Calculated properties

HSE06@PBE gives ordered In0.1Ga0.1Al0.8P [Cm, monoclinic] a computed smallest direct gap of 2.247 eV.

r2SCAN predicts that Al2BiLaO6 [P4/mmm, tetragonal] (lattice fixed to that of LaYAl2O6) has a computed smallest direct gap of 3.904 eV.

r2SCAN gives Ga6AlN7 [C2/m] (+0.5% biaxial strain in the (100) plane) a computed smallest direct gap of 1.776 eV.

r2SCAN predicts that ordered Ba0.5Ca0.5TiO3 [Pm, monoclinic] has a computed smallest direct gap of 2.654 eV.

LAK gives YScO3 [P6_3/mmc, hexagonal] a computed smallest direct gap of 3.869 eV.

rSCAN gives Ba2SrZrTi2O9 [Cmmm] a computed smallest direct gap of 2.668 eV.

PBEsol predicts that ordered Cs0.5Rb0.5MgCl3 [P-6m2, hexagonal] has a computed smallest direct gap of 4.764 eV.

GW (G0W0 from PBE) predicts that Al2GaAs3 [P3m1, trigonal] (lattice fixed to that of GaAl2P3) has a computed smallest direct gap of 2.716 eV.

HSE06@PBE predicts that Mg2Cd2SeTe3 [Cm] (-0.8% uniaxial strain along [001]) has a computed smallest direct gap of 1.986 eV.

optB88-vdW gives TiHfY2O7 [Cm, monoclinic] (at 5 GPa) a computed smallest direct gap of 2.768 eV.

mBJ predicts that AgCsO [I4/mmm, tetragonal] has a computed smallest direct gap of 2.572 eV.

HSEsol predicts that HgCuAuI4 [P222, orthorhombic] has a computed smallest direct gap of 1.309 eV.

PBEsol gives Ti3SnO8 [P3m1, trigonal] a computed smallest direct gap of 3.326 eV.

HSE06 predicts that Sn2PtS6 [P-3m1] has a computed smallest direct gap of 2.222 eV.

HSE06 gives AlN [Fm-3m] (+1.6% biaxial strain in the (111) plane) a computed smallest direct gap of 6.729 eV. Experiment gives AlN (F-43m) a smallest direct gap of 5.93 eV (film, spectroscopic ellipsometry).

r²SCAN0 predicts that CuAu-I ordered Ga0.5In0.5As [P-4m2, tetragonal] has a computed smallest direct gap of 1.588 eV. Measurements on Ga0.5In0.5As (alloy, F-43m) find a band gap of 0.81 eV.

HSE06 predicts that a nanosheet of CuAuO4Cl2 has a computed smallest direct gap of 1.831 eV.

WC gives ordered BaZr0.5Ti0.5O3 [P4/mmm, tetragonal] a computed smallest direct gap of 2.374 eV.

PBE0@PBE gives YLuTa2O8 [C2] (+3% uniaxial strain along [010]) a computed smallest direct gap of 6.914 eV.

r2SCAN gives ordered Sn0.5Si1.5GeC [Cm, monoclinic] (+1% biaxial strain in (001), no Poisson relaxation) (remark: doubtful: the gap is so narrow that the bands may be crossed or inverted) a computed smallest direct gap of 0.244 eV.

LDA predicts that anatase TiO2 [I41/amd] has a computed smallest direct gap of 2.395 eV. Experimentally, it has a smallest direct gap of 3.5 eV (anatase).

GLLB-SC gives rock-salt PbTe [Fm-3m, cubic] (-2% axial strain in the [001] direction) a computed smallest direct gap of 1.471 eV. Measurements on unstrained PbTe (rocksalt, Fm-3m) find a smallest direct gap of 0.32 eV (300 K).

PBEsol gives GaAlAs2 [P3m1] (on the lattice of GaAlP2) a computed smallest direct gap of 1.296 eV.

HSE06@PBE gives AlGa4InP6 [Cm, monoclinic] a computed smallest direct gap of 2.115 eV.